[r²SCAN] tetragonal ordered Rb0.5K0.5SrBi (P4mm): harmonic average of the effective mass of holes over crystal directions = 0.894 m_0
[GGA-PBEsol] monoclinic ordered BaZn0.75Cd0.25OS (Cm): ⟨dNN⟩ for Cd = 2.123 Å, ⟨dNN⟩ for Zn = 1.886 Å
[LDA] Hf3RuPd2 (P4/mmm), (110) surface, 4.5 Å film: electronic density of states near the Fermi level (within about 0.2 eV) = 0.750 states/eV per atom
[AM05] monoclinic Ag4CdGe2S7 (Cc) (remark: doubtful: it includes the strain energy of another functional's geometry): formation energy per atom = -0.24 eV/atom
[GGA-PBEsol] 2H delafossite silver aluminum oxide, Pt_{Al} defect, 1/8 substitution (remark: doubtful): net spin magnetization integrated over the cell = 0.178 Bohr magnetons, largest atomic spin magnetic moment = 0.072 Bohr magnetons
[r²SCAN] tetragonal BeGaAlTe4 (I-4), V_{Te}⁰ defect, 35 atoms per supercell: average outward relaxation of the first-neighbor shell around the defect = -0.147 Å, largest atomic shift in the host crystal = 0.756 Å
[GGA-PBEsol] tetragonal BeCN2 (I-4m2): C33 = 462.6 GPa, C44 = 8.49 GPa, Poisson's ratio (Hill) = 0.366
[N12] monoclinic In3Al4P2As5 (Cm): formation energy per atom = -0.27 eV/atom
[r²SCAN] SrSi2-type barium silicide, Bi_{Si} defect, 1/32 substitution: lattice parameter a = 6.784 Å, ⟨dNN⟩ (dopant site, 3-fold coordination) = 2.798 Å, relative change in volume per atom = 2.096 %
[r²SCAN] tetragonal vanadium monoboride(110) surface (I41/amd), 4.2 Å thin film: γ_surf = 3.50 J/m²
[r2SCAN+D3(BJ)] rhombohedral LaAu4ZnAl2 (R-3m), Sn_{Zn} defect, 1/4 substitution (remark: doubtful): substitutional energy = 1.20 eV
[HSE] wolframite-type magnesium molybdate, Ca_{Mg} defect, 1/4 substitution: calculated widest band gap in the vicinity of the Fermi level = 4.039 eV, calculated energy separation between the highest filled and lowest empty states = 4.039 eV [measured: MgMoO4 (C2/m): optical gap 4.97 eV (the energy at which the edge's Urbach tails converge, from 100 to 500 K, by optical absorption, on a single crystal)]
[GGA-PBEsol] tetragonal LaAuN(100) surface (P4/nmm), 3.6 Å thin film (remark: doubtful): electronic density of states near the Fermi level (within about 0.2 eV) = 0.258 states/eV per atom
[GGA-PBEsol] monoclinic CsMgTlTe2 (C2/m): Voigt–Reuss–Hill shear modulus = 7.01 GPa, isotropic Young's modulus in the Voigt–Reuss–Hill (VRH) scheme = 18.04 GPa, Poisson's ratio (Hill) = 0.286, polycrystalline longitudinal elastic wave velocity vl = 2.111 km s⁻¹, shear sound speed (polycrystalline) = 1.156 km s⁻¹
[HSE] orthorhombic V15W (Cmmm), v_{V}⁰ defect (site 4 of 7), supercell of 32 atoms, under tungsten-rich conditions (remark: doubtful: it includes the strain energy of another functional's geometry): ΔEf = 2.77 eV
[HSE06+D3(BJ)] monoclinic In2SeS4 (C2/m): calculated energy band gap = 1.80 eV
[sX-LDA] orthorhombic Ga3AlBAs5(100) surface (Imm2), 7.7 Å thin film: electron affinity = 4.49 eV
[GGA-PBEsol] monoclinic Pd4Au2Cu5(001) surface (C2/m), 11.6 Å thin film: electronic density of states near the Fermi level (within about 0.2 eV) = 0.394 states/eV per atom
[TPSS] trigonal SrCa2O3(10-10) surface (P-3m1), 6.0 Å thin film: electron affinity = 1.11 eV
[r²SCAN] cubic Pd6BBi2 (Fm-3m), Ge_{Bi} defect, 1/8 substitution: electronic density of states near the Fermi level (within about 0.4 eV) = 0.572 states/eV per atom
[TASK] rhombohedral NbMo6(0001) surface (R-3m), 19.1 Å thin film: calculated energy band gap = 0.00 eV
[HSE] CsCo3O6 (C2/m), (100) surface, 9.4 Å film: calculated energy band gap = 1.90 eV
[GGA-PBEsol] tetragonal Ni12AlAs3 (P4/mmm): formation energy per atom = -0.28 eV/atom
[LDA] Y3RhPd2Sn3 (P-62m), (10-10) surface, 13.0 Å film: work function = 3.07 eV